| formula | space group | system | measured | functional | remark | result |
|---|---|---|---|---|---|---|
| AgAl intermetallic | R-3m | (11-20) facet, 5.8 Å film | - | GGA-PBEsol | - | average nearest-neighbor distance ⟨dNN⟩ 2.635 Å; distance between the top and bottom atomic planes of the slab 4.218 Å; smallest interatomic separation 2.621 Å |
| H4MgCdO4 | C2/m | sheet, 1 layer | - | PBE+D3(BJ) | doubtful | reciprocal of the direction-averaged inverse hole effective mass 1.197 m_0 |
| SnSi2Ge3(100) surface | I-4m2 | 4.1 Å film, hydrogen-capped | - | LDA | - | electron affinity χ 3.12 eV |
| titanium iridium silicide (Ti3IrSi4) | Pmc2_1 | V_Si⁰ center (site 1 of 4), 32-atom cell, from the pure elements | - | LDA | doubtful: it includes the strain energy of another functional's geometry | defect formation enthalpy ΔHf 1.83 eV |
| TiVO4 | Cmmm | (010) surface, 6.5 Å film | - | AM05 | - | electron work function 5.01 eV |
| 1T-HfSe2 | - | - | smallest direct gap = 2.02 eV (1T, reflectivity) | HSE06@PBE | - | calculated direct band gap 2.252 eV |
| indium gallium aluminum phosphide (InGaAl2P4) | R3m | (11-20) facet, 5.9 Å film | - | GGA-PBEsol | - | ionization energy 5.55 eV |
| TaNbCo4 | F-43m | neutral Ta-on-Co antisite, 24-atom cell, from the pure elements | - | GGA-PBE | - | defect formation enthalpy ΔHf 0.62 eV |
| indium gallium aluminum nitride (InGaAl2N4) | P1 | - | - | GGA-PBE | - | mixing enthalpy with respect to Cm GaAlN2 and Cm InAlN2 14.87 meV/atom |
| In2AlSb2As(100) surface | Imm2 | 6.6 Å film | - | HSE | - | calculated bandgap 0.65 eV |
| KCNS | Pbcm | O substituting for N, 1 in 8 | - | MACE-MPA-0 (machine-learned potential) | - | substitutional energy -2.04 eV |
| NaCl-type YSb | - | - | a = 6.163 Å (rock salt, powder XRD refinement) | GGA-PBE | - | lattice parameter a 6.206 Å |